First-principles data

WMgYNaO₆ (space group P2₁) was studied in r2SCAN, where its density-of-states mass of conduction electrons equals 3.5 m_e, its effective density of states in the conduction band at 300 K equals 1.6e+20 cm⁻³, its energy distance from the lowest conduction band to the next equals 0.04 eV, its hole eff. mass equals 8.7 m_e, its density of states effective mass of holes equals 12 m_e and its valence band effective density of states N_v at 300 K equals 1.1e+21 cm⁻³.
PaSrLi₂Cl₈ (space group Cmmm) was studied in r2SCAN+rVV10, where its magnetic moment equals 0.08 μB per atom.
Within r2SCAN+U+rVV10, TiLiI₄ (space group P2/m) is found to have a Θ_CW of 33 K.
Within r2SCAN, Cu₂YSr (space group P4/mmm) is found to have an average Bader volume per Sr atom of 21.6 Å^3, an average Bader volume per Y atom of 16.8 Å^3 and an average Bader volume per Cu atom of 28.1 Å^3.
Fr₂H₂Po (space group C2/c) was studied in r2SCAN+rVV10, where its V_zz(Po) equals -1.54 ×10²¹ V/m² and its EFG asymmetry parameter η at the Po site equals 0.23.
Within r2SCAN, Ag₂YSi₂ (space group I4/mmm) is found to have a shortest Si–Si distance of 2.28 Å, a minimum Ag–Si interatomic distance of 2.58 Å and a minimum Y–Si interatomic distance of 3.14 Å.
UY₃Rb₄Te₈ (space group R3̄m) was studied in r2SCAN+rVV10 shifted to the HSE06 gap, where its n_⊥c (λ = 589 nm) equals 2.41 and its index of refraction for c-polarized light (589 nm) equals 2.36.
Sr5Zn2In (space group I4/mcm) was studied in r2SCAN, where its average Bader volume per Sr atom equals 26.3 Å^3, its average Bader volume per Zn atom equals 43.9 Å^3 and its average Bader volume per In atom equals 76.7 Å^3.
Within r2SCAN, La3OsO8 (space group P-1) is found to have a calculated smallest direct band-gap energy E_g,dir of 0.32 eV and a calculated E_g^SOC of 0.25 eV.
GaBa₂F₈ (space group P1̄) was studied in r2SCAN, where its elastic modulus c24 equals 11.3 GPa, its elastic modulus c25 equals -2.6 GPa, its elastic modulus c26 equals -3.4 GPa, its elastic modulus c34 equals -6.5 GPa, its elastic modulus c35 equals -4.2 GPa and its elastic modulus c36 equals 8.4 GPa.
CoMg₂Y₂ (space group C2/c) was studied in r2SCAN, where its minimum Mg–Co interatomic distance equals 2.65 Å and its minimum Y–Co interatomic distance equals 2.76 Å.
Within r2SCAN, ordered CaPt₃As₀.₅P₀.₅ (space group Pmmn) is found to have an average Bader volume per Ca atom of 13.3 Å^3, an average Bader volume per Pt atom of 22.3 Å^3, an average Bader volume per As atom of 16.9 Å^3 and an average Bader volume per P atom of 13.1 Å^3.
CrSr₂O₄ (space group P2₁/c) was studied in HSE06, where its calculated band gap E_g equals 3.62 eV. As measured, CrSr2O4 (I4/mmm) has a band gap of 0.3 eV (film, in-plane optical conductivity).
Ba₂CsAt₅ (space group Immm) was studied in r2SCAN+rVV10, where its volume per atom equals 51.4 A^3/atom.
RuNiSrO₆ (space group C2) was studied in r2SCAN+U, where its elastic modulus c46 equals 25.3 GPa.
Within r2SCAN, HfRhGe (space group Pnma) is found to have an elastic modulus c44 of 90.0 GPa, an elastic modulus c55 of 95.8 GPa and an elastic modulus c66 of 105 GPa.